PBE+U predicts that Mg3FeSi2O8 in Pmc21, #26 has a formation energy of -3.00 eV/atom.

SevenNet-0 (machine-learned potential) predicts that half-Heusler ZrCoAs has a bulk modulus of 144 GPa.

When unstrained MgZn2 (P63/mmc) is measured, the band gap is 0 eV (metallic, no gap). DFT-PBEsol gives MgZn2 in Fd-3m, #227 (using the MgCu2 cell parameters) a calculated band gap of 0.00 eV.

MACE-MPA-0 (machine-learned potential) gives InAlP2 in P-4m2, #115 (under uniaxial strain of -3% in the [001] direction) a lowest optical phonon at the zone centre (negative if imaginary) of 109.8 cm⁻¹.

In the lab, Si0.5Ge0.5 (diamond-type random alloy, Fd-3m) shows a highest zone-centre phonon of 490 cm⁻¹ (film, 300 K, Raman scattering). DFT-PBE predicts that SiGe in P-6m2, #187 (+2.4% biaxial (10-10) strain at constant perpendicular cell length) (remark: without LO-TO splitting) has a highest zone-center phonon frequency of 450 cm-1.

optB88-vdW gives In2TeSe in R3m, #160 a shear modulus (Hill average) of 14.67 GPa, a Young's modulus (Hill average) of 37.66 GPa, an elastic constant C11 of 57.33 GPa, an elastic constant C12 of 20.40 GPa, an elastic constant C13 of 16.97 GPa and an elastic constant C33 of 41.83 GPa.

hybrid DFT (HSE06) predicts that HgSiNP in P3m1 has a calculated band gap of 0.77 eV.

DFT (r2SCAN) gives MgFeTe2 in P-4m2, #115 (remark: not the ground state) a largest spin moment on one atom of 3.445 μB.

DFT-PBEsol predicts that RuOS in Pmn21 (+1.6% biaxial strain in the (001) plane) has an energy relative to the unstrained cell of 7.049 meV/atom and a mean in-plane stress, positive in tension of 5.978 GPa.

Experiment gives unstrained Se (P21/c) a volume of 30.28 Å³/atom (diffraction). DFT-PBEsol gives Se in Pmma, #51 (under biaxial strain of +2.4% in the (100) plane) a volume of 22.2 Å³/atom.

SevenNet-l3i5 (machine-learned potential) predicts that Pb3Sc2O5F2 in I4/mmm, #139 has a bulk modulus of 74 GPa.

DFT (r2SCAN) gives Y3ScIn2N6 in Pmmm (+3% biaxial strain in the (001) plane) a calculated band gap of 0.49 eV.